DFT results

compound & symmetry & system & functional & remark & result & measured \\
\hline
NiRuY$_2$Ge$_4$ & Amm2 & - & HISS & - & calculated VBM–CBM gap 0.00 eV & - \\
OsCrW & Imma & cell parameters taken from WCrFe & r2SCAN meta-GGA & - & density of electronic states g(E) within roughly 0.2 eV on either side of the Fermi level 0.729 states/eV per atom & - \\
TiHfBr$_6$ & Fm$\bar{3}$m & - & sX-LDA & not the ground state & maximum site-projected spin moment 1.673 Bohr magnetons & - \\
Ag$_3$Pt$_5$ & Amm2 & ε$_{biax}$ = -1% in the (001) plane & r2SCAN meta-GGA & - & volume per atom 15.7 Å3/atom & - \\
Cr$_3$Ge & Fm$\bar{3}$m & - & r2SCAN meta-GGA & doubtful & volume per atom 13.2 Å3/atom & - \\
Li3VS3Te & R3m & - & DFT (PBEsol) & - & Debye temperature from elastic wave velocities 161.6 K & - \\
FeC4N6 & P42/mnm & - & PET-OMat-S+D3(BJ) (machine-learned potential) & - & polycrystalline shear modulus in the Voigt-Reuss-Hill approximation 19.86 GPa; Young's modulus (Voigt–Reuss–Hill average) 54.51 GPa; elastic modulus C$_{11}$ 56.75 GPa; elastic modulus C$_{12}$ 50.70 GPa; elastic modulus C$_{13}$ 112.4 GPa; elastic modulus C$_{33}$ 329.3 GPa & - \\
PtCo$_4$Mo & F$\bar{4}$3m & - & MACE-MPA-0 (machine-learned potential) & without LO-TO splitting & highest-frequency Γ mode without LO–TO splitting 252 1/cm & - \\
SnTaBa$_2$O$_6$ & P4/mmm & - & SevenNet-l3i5 (machine-learned potential) & - & elastic modulus C$_{44}$ 69.18 GPa; polycrystalline Poisson's ratio ν (Hill average) 0.197; speed of sound (longitudinal, polycrystalline) 5.225 km s⁻¹; isotropic aggregate V$_S$ 3.209 km s⁻¹; Debye temperature from elastic wave velocities 430.0 K & - \\
2H-NbTe$_2$ & P6$_3$/mmc & - & r2SCAN-L & doubtful: it includes the strain energy of another functional's geometry & E$_{form}$ -0.50 eV/atom & - \\
MoIr7 & P-6m2 & on the lattice of MoCo7 & HSE12s & doubtful: a control may not isolate what it is meant to, or may not be quite as described & density of electronic states g(E) within roughly 0.2 eV on either side of the Fermi level 0.668 states/eV per atom & - \\
Pb4S3Te & C2/m & - & DFT (PBEsol) & - & volume per atom 27.5 Å3/atom & - \\
paratellurite (TeO$_2$) & - & - & PET-MAD-S 1.6 (machine-learned potential) & - & volume per atom 15.0 Å3/atom & volume = 14.66 Å³/atom (diffraction) \\
PtPdMnO$_6$ & P$\bar{3}$1c & ↑↓↑↓ spin stacking of (0001) planes & DFT (PBEsol) & - & net magnetic moment μ 0.00 μB/atom & - \\
SnPtSe$_3$ & P1 & P1 ordering & rev-vdW-DF2 & - & E$_{form}$ -0.18 eV/atom & - \\
Pb$_6$Sn$_7$Si & R3m & - & DFT (PBEsol) & - & density of electronic states g(E) within roughly 0.4 eV on either side of the Fermi level 0.224 states/eV per atom & - \\
C$_7$H$_{10}$N$_2$O$_2$ & P$\bar{1}$ & - & HSE06+BSE & - & binding energy E$_{bind}$ of the lowest momentum-direct exciton 2.920 eV; optical gap (lowest bright exciton) 4.229 eV; real part of the complex refractive index at 589 nm with excitonic effects 1.731 & - \\
AgMnS2 & P63/mmc & - & DFT (PBEsol) & - & R(589 nm) 38.90 %; n at 589 nm 3.139; k at 589 nm 1.849; n at 193 nm 1.350; k at 193 nm 1.403 & - \\
BaAg2Si & P63/mmc & - & DFT (PBEsol) & - & E$_{form}$ -0.20 eV/atom & - \\
C$_6$H$_8$N$_3$O$_5$Re & P$\bar{1}$ & - & rVV10 & - & E$_{form}$ -0.64 eV/atom & - \\
infinite-layer NiLaO$_2$ & - & at a pressure of 5 GPa & MACE-MPA-0 (machine-learned potential) & - & volume per atom 12.9 Å3/atom & - \\
Al$_2$CuO$_4$ & Fd$\bar{3}$m & at a pressure of 6 GPa & PBEsol+DMFT & - & max. long-lived d moment (PM state) 0.943 Bohr magnetons; maximum equal-time d-shell moment 0.974 Bohr magnetons & - \\
SnMg$_4$Se$_5$ & R$\bar{3}$m & - & r2SCAN meta-GGA & - & unit-cell edge length a 3.935 Å; lattice parameter c 48.90 Å; calculated density 4.639 g/cm^3; mean NN distance 2.772 Å; shortest Sn nearest-neighbour distance 2.985 Å; longest Sn–X distance (X = first-shell neighbor) 2.985 Å & - \\
Cd₄Hg₂SeSTe₄ & #21 & under biaxial strain of +1% in the (001) plane & CAM-B3LYP & - & calculated VBM–CBM gap 3.09 eV & - \\
RuPd3Pt2Si3 & Amm2 & - & DFT (PBEsol) & - & bulk modulus 217 GPa & - \\
Pb$_2$CoIr & P4/mmm & - & MACE-MPA-0 (machine-learned potential) & - & E$_{form}$ 0.57 eV/atom & - \\
Ni$_2$VSi & P2$_1$/m & at a pressure of 15 GPa & DFT (PBEsol) & - & R(589 nm) 58.16 %; n at 589 nm 3.704; k at 589 nm 3.644; n at 193 nm 1.786; k at 193 nm 2.006 & - \\
PtTiZrHfS$_8$ & P2/m & - & rev-vdW-DF2 & - & absorption edge at α = 10 μm⁻¹ 1.203 eV; R(589 nm) 43.09 %; n at 589 nm 3.089; k at 589 nm 2.235; n at 193 nm 1.850; k at 193 nm 1.815 & - \\
CsTaBr6 & C2/m & on the lattice of CsTaCl6 & vdW-DF-C09 & doubtful: it relaxed to a cell whose proportions differ from the given one's by over 8% & calculated VBM–CBM gap 0.90 eV & - \\
Rb2PdH6 & Fm-3m & - & PET-OMat-S+D3(BJ) (machine-learned potential) & - & polycrystalline shear modulus in the Voigt-Reuss-Hill approximation 7.32 GPa; Young's modulus (Voigt–Reuss–Hill average) 19.09 GPa; elastic modulus C$_{11}$ 25.53 GPa; elastic modulus C$_{12}$ 11.51 GPa; elastic modulus C$_{44}$ 7.54 GPa; polycrystalline Poisson's ratio ν (Hill average) 0.303 & - \\
GaMn$_5$ & Cmmm & ε$_{biax}$ = -0.5% in the (001) plane & r2SCAN meta-GGA & doubtful & calculated VBM–CBM gap 0.00 eV & - \\
KH$_2$PO$_3$Te & Cm & - & MACE-MPA-0 (machine-learned potential) & - & E$_{form}$ -1.50 eV/atom & - \\